First-principles data

Q: What does AM05 give for CoCr2SnO6 in R3?
A: The magnetic moment per atom is 0.30 μB/atom.

Q: What does LDA+U give for tetragonal zinc orthosilicate (Zn2SiO4) in No. 121 (uniaxial [001] strain of +1%)?
A: The volume per atom is 11.1 Å3/atom.
As measured, unstrained Zn2SiO4 (R-3) has a volume of 12.42 Å³/atom (diffraction).